Simulation summary

| compound | symmetry | case | method | remark | result | lab value |
|---|---|---|---|---|---|---|
| ordered Zr₀.₅Ti₀.₅SSe | - | sheet, uniaxial strain of +1% parallel to the shortest primitive vector | DFT-PBE | - | E_vac − E_CBM 5.44 eV | - |
| theta-aluminum(III) oxide | - | - | DFT-PBEsol | - | cell volume per atom 9.4 Å^3/atom | volume = 9.37 Å³/atom (diffraction) |
| tetragonal yttrium oxide chloride | - | ε_biax = +4.5% in the (110) plane, all other strains zero | DFT-PBE | - | softest optical mode frequency at q = 0 (negative if unstable) 20.83 cm⁻¹; ⟨ε∞⟩ 4.071; static refractive index n(0) averaged over directions 2.018 | - |
| w-boron nitride | #186 | biaxial ε∥ = -0.75%, (0001) plane | DFT-PBE | - | lattice parameter a 2.535 Å; unit-cell parameter c 4.228 Å; density ρ 3.503 g/cm3; nearest-neighbor distance averaged over all atoms 1.557 Å; shortest N–X distance (X in the first shell) 1.557 Å; distance from nitrogen to the furthest atom in its first coordination sphere 1.583 Å | unstrained BN (wurtzite, P63mc): a = 2.55 Å (300 K), density = 3.48 g/cm³ (300 K) |
| lithium orthotellurate (Li₆TeO₆) | #148 | biaxial ε∥ = +3.6%, (0001) plane | DFT-PBEsol | - | calculated bandgap energy 2.98 eV | - |
| TiWO5 | I4mm | on the lattice of HfWO5 | DFT (LDA) | - | calculated Eg^dir 0.536 eV | - |
| ordered NaAuTe₀.₅Se₀.₅ | #99 | pressurized to 1.5 GPa | PET-MAD-S 1.6 (machine-learned potential) | - | cell volume per atom 22.7 Å^3/atom | - |
| WSTe | R3m | - | PET-MAD-S 1.6+D3(BJ) (machine-learned potential) | - | cell volume per atom 21.3 Å^3/atom | - |
| ordered Fe₂As₀.₅P₀.₅ | #11 | magnetic ordering: ferromagnetic | DFT-r2SCAN | doubtful: it includes the strain energy of another functional's geometry | E_form -0.08 eV per atom | - |
| NiAs-type molybdenum mononitride | #194 | - | DFT-r2SCAN | - | cell volume per atom 10.0 Å^3/atom | MoN (P63mc): volume = 10.01 Å³/atom (diffraction) |
| NiAs-type AuSn | - | - | PBE+D3(BJ) | - | E_form -0.18 eV per atom | formation enthalpy = -30.5 kJ/mol (hexagonal, 298 K) |
| WHfS₃Se | #156 | - | rev-vdW-DF2 | - | density ρ 7.202 g/cm3; nearest-neighbor distance averaged over all atoms 2.503 Å; lattice parameter a 3.456 Å; unit-cell parameter c 11.98 Å; mean Hf-site bond distance (CN = 6) 2.513 Å | - |